Computed values

compound & symmetry & system & functional & remark & result & expt. \\
\hline
ilmenite cadmium titanium oxide & - & - & Boltzmann equation in r2SCAN & - & off-diagonal share of the lattice thermal conductivity at 300 K from r2SCAN Boltzmann transport 6.77 %; max/min LTC anisotropy at 300 K (DFT-r2SCAN + BTE) 1.16; lattice contribution to the thermal conductivity along the least conducting axis at 300 K, calculated by solving the BTE with the r²SCAN functional 5.59 W/m-K; mean ratio of phonon line width to phonon frequency at 300 K (DFT-BTE, r2SCAN) 2.88 %; orientationally averaged κ_lat at 300 K from r2SCAN 6.2 W/m-K & - \\
YAP (yttrium monoaluminate) & - & - & BSE on r2SCAN & - & linear dichroism at the O 1s absorption edge 1.34 Mb; BSE core-exciton binding energy of the first O K-edge peak 0.7 eV & - \\
Zr5As2Te4 & No. 12 & - & r²SCAN & the magnetic order is undecided & maximum local magnetic moment 0.20 μ_B; net magnetization 0.02 T; magnitude of the spin polarisation P at the Fermi energy 13 %; ferromagnetic stabilization energy relative to the lowest competing magnetic order 4 meV per magnetic atom & - \\
ErPtGe & Pnma & - & phonons alone in r2SCAN, at 300 K & - & electron MFP at 300 K from r²SCAN 6.2 nm & - \\
Sc2CI2 & R-3m & - & r2SCAN+D4 & - & bulk modulus 40 GPa & - \\
V2IrC & P63/mmc & - & the Boltzmann equation for a metal (on r2SCAN's electron-phonon coupling, with PBEsol's spin-orbit correction) & - & conduction-electron mean free path at 300 K calculated with r2SCAN plus any correction for spin-orbit interaction 5.0 nm; resistivity due to electron-phonon scattering at 300 K 22.23 μΩ·cm; r2SCAN square-wire resistivity ρ (w = 8 nm, T = 300 K, any SOC correction included) 27.5 μΩ·cm; Drude relaxation time at 300 K (r2SCAN, with any spin-orbit correction) 10.9 fs; ratio of worst-direction to best-direction resistivity in r2SCAN, after any SOC correction 1.58; r2SCAN electron-phonon resistivity at 300 K in the lowest-resistivity direction, including any SOC correction 19.52 μΩ·cm & - \\
TbMn6Ge6 & P6/mmm & - & r²SCAN & 4f moments left out & net magnetization 0.0 μB per atom & - \\
Hf6ON2 & No. 162 & - & r²SCAN & - & room-temperature resistivity 109 μΩ·cm & - \\
MnSb3 & No. 204 & - & r²SCAN & - & formation enthalpy -0.1 eV per atom & - \\
InGaTe & No. 156 & (01-11)-oriented surface & r²SCAN & - & E_surf 0.2 J/m^2 & - \\
Sr2Pd4As3 & I-4m2 & (118) surface & r²SCAN & - & E_surf 0.9 J/m^2 & - \\
Y7Cu2Te2 & Imm2 & (001) surface & r2SCAN+rVV10 & - & E_surf 1.0 J/m^2 & - \\
NaMn5Br12 & No. 12 & - & r2SCAN+U+rVV10 & - & shear modulus G 11 GPa; elastic modulus (E) 27 GPa & - \\
BiHgO3 & R3 & - & r²SCAN & - & density 10.17 g cm⁻³; energy above the lowest-energy combination of other phases 83 meV atom⁻¹; crystal binding energy relative to isolated atoms 2.99 eV per atom & - \\
NaBa3Ti5Ta3O21 & No. 36 & - & r²SCAN & - & shear modulus G 77 GPa; elastic modulus (E) 197 GPa & - \\
dimagnesium silicate (Mg2SiO4) & No. 227 & - & r2SCAN+U & - & shear modulus G 129 GPa; elastic modulus (E) 316 GPa & shear modulus = 119 GPa (single crystal, Brillouin scattering); Mg2SiO4 (orthorhombic, Pnma): Young's modulus = 201 GPa (polycrystal, 293 K, isotropic average from single-crystal data) \\